First-principles data

TaLi<sub>3</sub>O<sub>4</sub> (space group C2/m), +2% (001) biaxial strain, out-of-plane dimension fixed | HSE06 hybrid DFT | theoretical E<sub>g</sub> (direct): 4.065 eV [measured: unstrained TaLi3O4 (alloy, Fm-3m): smallest direct gap 4.95 eV (diffuse reflectance)]
Te2O3F2 (space group P-1), -1% biaxial strain in the (001) plane | r²SCAN+D3(BJ) | theoretical E<sub>g</sub> (direct): 3.986 eV
WMo3N4 (space group P-3m1) | HSE06 hybrid DFT | compression modulus: 406 GPa
AuPt<sub>2</sub>Mo (space group P4/mmm) | SevenNet-l3i5 (machine-learned potential) | VRH shear modulus G: 49.54 GPa | E<sub>VRH</sub>: 134.6 GPa | stiffness matrix element C11: 281.6 GPa | stiffness matrix element C12: 84.87 GPa | stiffness matrix element C13: 118.0 GPa | stiffness matrix element C33: 217.8 GPa
Sc<sub>2</sub>SiGeO<sub>7</sub> (space group Cm) | EV93 | average electronic part of the relative permittivity: 3.556 | isotropically averaged refractive index n(λ → ∞): 1.886
cotunnite-type SnCl<sub>2</sub> (space group Pnma) | r²SCAN+rVV10 | volume: 26.0 Å³/atom [measured: volume 26.49 Å³/atom (diffraction)]
PbAg<sub>2</sub>SiS<sub>2</sub>Se<sub>2</sub> (space group Fmm2) | HSE06 hybrid DFT | theoretical E<sub>g</sub> (direct): 1.879 eV
WCa<sub>2</sub>O<sub>5</sub> (space group C2) | DFT (PBEsol) (remark: doubtful: two programs disagree under PBEsol) | conduction-band effective mass: 2.45 m_0